First-principles data

1. Rb2MnTiS4 in Fddd: r2SCAN+rVV10 number of electrons in occupied 4p states per Rb atom 6.0, mean energy of the filled rubidium 4p states measured from the valence band edge -10.92 eV, number of electrons in occupied 3d states per Mn atom 5.3, mean energy of the filled manganese 3d states measured from the valence band edge -2.73 eV, number of electrons in occupied 3d states per Ti atom 2.7, number of electrons in occupied 3p states per S atom 4.9
2. MnVTiN in I4mm: r2SCAN Vzz at the N nucleus -0.16 ×10²¹ V/m², asymmetry parameter of the electric field gradient at N 0.00, magnitude of e²qQ/h at the N site 0.081 MHz, N NQR frequency ν_NQR (highest line) 0.061 MHz
3. Ru2MoV in P4/mmm: r2SCAN (remark: metallic, and in good metals electrons carry most of the heat) K/G 2.62, longitudinal sound velocity vL 6.40 km s⁻¹, transverse elastic wave velocity vt 3.22 km s⁻¹, average speed of sound 3.61 km s⁻¹, characteristic Debye temperature Θ 446 K, theoretical minimum κL 1.2 W m⁻¹ K⁻¹
4. Zn3La2 in Cmcm: r2SCAN bulk modulus (K) 41.5 GPa
5. Rh5NiSc2B2 in P4/mbm: r2SCAN magnitude of e²qQ/h at the Ni site 32.0 MHz, Ni NQR frequency ν_NQR (highest line) 16.0 MHz, Vzz at the B nucleus 0.30 ×10²¹ V/m², asymmetry parameter of the electric field gradient at B 0.46, magnitude of e²qQ/h at the B site 0.298 MHz, B NQR frequency ν_NQR (highest line) 0.154 MHz
6. Bi5TiLa3 in P6_3/mcm: r2SCAN+rVV10 volume per atom 29.5 Å³ per atom [observed: volume = 29.26 Å³/atom (293 K, diffraction)]
7. TlLiNa2Br4 in Cmcm: HSE06 computed band gap 4.95 eV
8. In2CaTe4 in I-4: r2SCAN+rVV10 hole effective mass in the ab plane 1.6 mₑ, hole effective mass along c 1.9 mₑ
9. Pt4PdTe8 in R-3m: r2SCAN+rVV10 number of electrons in occupied 5p states per Te atom 4.1, centroid of the occupied Te 5p PDOS (EF = 0) -3.66 eV
10. Y6As3PS2 in C2/m: r2SCAN ρλ figure of merit along the worst transport axis 23.6 ×10⁻¹⁶ Ω m²
11. hexagonal AlPdTb: r2SCAN imaginary part of the interband dielectric function at 3 eV 11, imaginary part of the interband dielectric function at 5 eV 6.6
12. Pd6MgSb in P4/mmm: r2SCAN mean Mg Bader volume 5.5 Å^3, mean Pd Bader volume 17.2 Å^3, mean Sb Bader volume 16.6 Å^3
13. TlNdSe2O8 in C2/m: r2SCAN me* 0.85 mₑ
14. SnScCuS3 in P2_1/m: r2SCAN bulk elastic modulus 49 GPa
15. Ba2PdPt3Sn4 in P-4m2: r2SCAN volume per atom 24.3 Å³ per atom
16. Mn2CaSi4O12 in P1: r2SCAN+U hole effective mass mh* at 10° to the [10−1] axis 4.9 mₑ, hole effective mass mh* at 8° to the [1−11] axis 9.9 mₑ, hole effective mass mh* at 25° to the [111] axis 18 mₑ